LDA predicts that Mo1 Rh2 Ti3 (1 1 0) (No. 123) (8.8-Å-thick slab) has a vacuum work function of 4.13 eV. LDA gives Au4 Cu5 Ti1 (No. 12) a near-Fermi-level density of states (DOS, window half-width ≈ 0.4 eV) of 0.395 states/eV per atom. PET-OMAD-S (machine-learned potential) predicts that Pd1 Rh1 Se3 (No. 148) (remark: without LO-TO splitting) has a highest optical phonon frequency at Γ of 242 cm^-1. HSEsol gives Cu1 S1 Sc1 Se1 (1 1 0) (No. 12) (10.7-Å-thick slab) a calculated Eg^dir of 2.342 eV. r²SCAN predicts that Ge1 Ti3 (No. 139) has an a-axis lattice constant of 3.874 Å and a unit-cell edge length c of 8.562 Å. MN12-L gives a silicon dopant on a germanium site (site 3 of 5) in Ge7 Ti4 Zn1 (No. 119) (14.3% Si doping) a near-Fermi-level density of states (DOS, window half-width ≈ 0.4 eV) of 0.376 states/eV per atom. HSE06 gives Fe1 Si1 Ti1 (0 1 0) (No. 62) (5.8-Å-thick slab) a near-Fermi-level density of states (DOS, window half-width ≈ 0.2 eV) of 0.506 states/eV per atom. HISS gives Co11 Cu3 Fe1 Ni3 (No. 143) (two widely spaced dopants) (remark: doubtful: the run may have ended in a false, metastable or unconverged electronic or spin state) a near-Fermi-level density of states (DOS, window half-width ≈ 0.4 eV) of 0.261 states/eV per atom, a spin polarisation in the vicinity of the Fermi level of -22.91 %, a total magnetic moment per cell of 53.52 μB and a highest spin moment of any atom of 3.352 μB. PBEsol predicts that the (110) surface of Zr3Pd5 (P4/mmm) (9.7 Å film) has a vacuum work function of 4.17 eV. SevenNet-l3i5 (machine-learned potential) gives Ga1 O4 Rh1 (No. 109) a lowest optical phonon frequency at Γ (imaginary shown as negative) of 91.11 cm^-1. PBEsol gives wurtzite CuH an atomic volume of 7.8 Å³ per atom. Experiment gives CuH (P63mc) a volume of 8.36 Å³/atom (diffraction). HSE12 gives Al1 Ga1 S1 Se1 Te1 (No. 9) an absorption edge at α = 10 μm⁻¹ of 3.756 eV, a reflectance at 589 nm of 18.15 %, a real part of the complex refractive index at 589 nm of 2.485, an extinction coefficient κ (λ = 589 nm) of 0.000, a real part of the complex refractive index at 193 nm of 2.750 and an extinction coefficient κ (λ = 193 nm) of 1.846.